First-principles data

compound  space group  functional  volume per atom [Å3/atom]  measured
Sn<sub>2</sub>GeSi<sub>5</sub>  Amm2  DFT (LDA)  23  -
TaMoS<sub>4</sub>  Pmmn  DFT (LDA)  17  -
3C-SiC  F-43m  PET-OMAD-S (machine-learned potential)  10  volume 10.35 Å³/atom (diffraction)
rock-salt titanium(III) nitride  Fm-3m  DFT-PBEsol  9  volume 9.49 Å³/atom (diffraction)